- Ti2NbCo6Ni3 in R3m: hybrid DFT (HSE06) volume 11 Å³/atom
- Rb2CuAgHfTe4 in C222, at 3 GPa: DFT-PBEsol volume 29 Å³/atom
- ScZrBi in I4/mmm, -4.5% biaxial strain in the (110) plane: DFT-PBEsol volume 22 Å³/atom
- AgWP2S6 in P2/c: r2SCAN+rVV10 volume 20 Å³/atom
- alpha-zinc phosphide, -1.2% uniaxial strain along [001]: PET-OMat-S+D3(BJ) (machine-learned potential) volume 18 Å³/atom [measured: unstrained Zn3P2 (P42/nmc): volume 18.59 Å³/atom (diffraction)]
- gold in Fm-3m, +1.2% uniaxial strain along [110]: MS1 volume 17 Å³/atom [measured: unstrained Au (Fm-3m): volume 16.88 Å³/atom (293 K, diffraction)]
- LaLu3As4 in Cmmm: DFT-PBEsol volume 24 Å³/atom
- NbV2Si in Ama2, -0.5% biaxial strain in the (100) plane: DFT (r2SCAN) volume 14 Å³/atom
- Zn2STe in R3m: DFT (r2SCAN) volume 24 Å³/atom
- Rh5PtNi4 in P3m1: hybrid DFT (HSE06) (remark: doubtful) volume 13 Å³/atom
- La2Cu2PbSn in P-6m2, -0.8% biaxial strain in the (0001) plane: DFT (r2SCAN) volume 25 Å³/atom
- Mg4ZrAg5 in P4/mmm: PET-OMat-S (machine-learned potential) (remark: doubtful: it relaxed to a cell whose proportions differ from the given one's by over 8%) volume 19 Å³/atom
- WNi4 in I4/m: DFT-PBEsol volume 11 Å³/atom [measured: volume 11.67 Å³/atom (diffraction)]
- Sc3AsS3 in P2_1/m: PET-MAD-S 1.6 (machine-learned potential) volume 21 Å³/atom
- MnFe in Pm-3m: PET-OMat-S (machine-learned potential) volume 11 Å³/atom
- Hf5ZrZn2O2 in Amm2, at 4 GPa: hybrid DFT (HSE06) volume 16 Å³/atom
- NiCu3Ru5 in Imm2, +1% biaxial strain in the (001) plane: DFT (r2SCAN) volume 13 Å³/atom
- Os2B3 in P6_3/mmc: r2SCAN+rVV10 volume 10 Å³/atom
- C18H10Cl2O2S2 in P-1, at 3 GPa: r2SCAN+D4 volume 10 Å³/atom [measured: C18H10Cl2O2S2 (P-1) at ambient pressure: volume 11.20 Å³/atom (130 K, diffraction)]
- MgLa3O in Pm-3m, -1% uniaxial strain along [001]: DFT (r2SCAN) volume 27 Å³/atom
- NdIrP in I4_1md: DFT (r2SCAN) volume 20 Å³/atom
- Ag2CuSn in Fm-3m, at 4 GPa: DFT-PBEsol volume 16 Å³/atom
- Sn3Ge2 in Imm2, -1.5% uniaxial strain along [001]: GFN1-xTB (tight binding) volume 29 Å³/atom
- Y8Pd in P-62m, -1.6% biaxial strain in the (0001) plane: MEAM (force field) volume 30 Å³/atom